DFT results

[HSE06] 27R-SiC [R3m], +1% uniaxial strain along [0001]: calculated energy band gap = 2.91 eV [measured: unstrained SiC (6H): band gap 3.0 eV (approximate value)]
[WC] Ta3WMo2 [P4/mmm]: calculated energy band gap = 0.00 eV
[HSE06+D3] bismuth selenobromide [P63mc], +1.5% (0001) biaxial strain: calculated energy band gap = 1.91 eV [measured: unstrained BiSeBr (Pnma): optical gap 1.54 eV (light polarised E perpendicular to c)]
[PBEsol] stannite CuZn2GaS4: calculated energy band gap = 1.28 eV
[HSEsol] LiSr2AgO4 [P4/mmm], +3% strain along the [001] axis, no transverse cell relaxation: calculated energy band gap = 2.40 eV
[HSE06] CaLaAuZn [F-43m]: calculated energy band gap = 0.00 eV
[HSE06] KBiS2 [P-3m1]: calculated energy band gap = 1.91 eV [measured: KBiS2 (R-3m): band gap 1.55 eV (powder, diffuse reflectance)]
[HSE06] BiTeS [P1]: calculated energy band gap = 0.73 eV